Computed values

## La2Pt2O5 (space group P42/m)
r²SCAN results
cell volume per atom: 14.2 Å³/atom

## orthorhombic BaMg2S3 (space group Immm, #71)
r²SCAN results
cell volume per atom: 23.1 Å³/atom

## BaPb2(CO3)2F2 (space group R-3m)
r2SCAN+rVV10 results
cell volume per atom: 13.6 Å³/atom
expt.: volume 14.03 Å³/atom (293 K, diffraction)

## trigonal LaCoSeO6 (space group P312, #149)
r2SCAN+U results
cell volume per atom: 12.1 Å³/atom

## rhombohedral CuNi2SbO6 (space group R3, #146)
r2SCAN+U results
cell volume per atom: 10.3 Å³/atom

## CuMnInTe3 (space group Cm)
r2SCAN+rVV10 results
cell volume per atom: 30.1 Å³/atom

## tetragonal Na2CdSnS4 (space group I-4, #82)
r2SCAN+rVV10 results
cell volume per atom: 25.9 Å³/atom

## orthorhombic LiMnF4·H2O (space group Pnma, #62)
r2SCAN+U results
cell volume per atom: 9.8 Å³/atom

## monoclinic Pb2WO5 (space group C2/m, #12)
r²SCAN results
cell volume per atom: 17.6 Å³/atom

## monoclinic SbB3O6 (space group C2, #5)
r²SCAN results
cell volume per atom: 11.0 Å³/atom

## monoclinic cobalt hydroxychloride (space group C2/m, #12)
r2SCAN+U results
cell volume per atom: 10.9 Å³/atom

## trigonal magnesium tantalate (space group P321, #150)
r²SCAN results
cell volume per atom: 11.0 Å³/atom
expt.: MgTa2O6 (P42/mnm): volume 11.38 Å³/atom (diffraction)

## tetragonal Ca2MgAsN (space group P4/mmm, #123)
r²SCAN results
cell volume per atom: 19.1 Å³/atom

## Ag2CrO2 (space group P-3m1)
r2SCAN+U results
cell volume per atom: 13.1 Å³/atom

## rhombohedral CuTaF6 (space group R-3, #148)
r²SCAN results
cell volume per atom: 14.0 Å³/atom

## orthorhombic rubidium tetrabromozincate (space group Pnma, #62)
r2SCAN+rVV10 results
cell volume per atom: 34.0 Å³/atom
expt.: Rb2ZnBr4 (Pna21): volume 35.64 Å³/atom (diffraction)